DFT results

Al₂GaN₃ [Immm], uniaxially strained by +1.6% along [100] / CHGNet 0.3.0+D3(BJ) (machine-learned potential) / mean atomic volume 8.7 Å³/atom
Re2Al [I4/mmm] / AM05 / mean atomic volume 14.0 Å³/atom
Al3Co [Imm2] / PBEsol / mean atomic volume 13.6 Å³/atom
Zn₅S₄Se [R3m], P = 3 GPa / Stillinger-Weber (force field) / mean atomic volume 19.8 Å³/atom
Zn₃PbSe₂Te₂ [R3m] / PBE / mean atomic volume 31.7 Å³/atom
wurtzite gallium(III) arsenide [P6₃mc] / r2SCAN+D3(BJ) / mean atomic volume 22.6 Å³/atom [experiment: GaAs (F-43m): volume = 22.59 Å³/atom (diffraction)]
Ga₄ZnMgO₈ [F4̄3m] / PBEsol / mean atomic volume 10.4 Å³/atom
Nb₂Se₅ [I4/mmm] / CHGNet 0.3.0 (machine-learned potential) / mean atomic volume 41.4 Å³/atom
defect chalcopyrite mercury gallium telluride / r2SCAN+rVV10 / mean atomic volume 32.0 Å³/atom
NiTa₅ [Cmmm], P = 7.5 GPa / PBE / mean atomic volume 16.5 Å³/atom
Ba2SrTi3O9 [Pm], -2.4% biaxial strain in the (001) plane / r2SCAN / mean atomic volume 12.5 Å³/atom
Li₂I₃ [R3̄c], P = 8 GPa / LDA / mean atomic volume 22.3 Å³/atom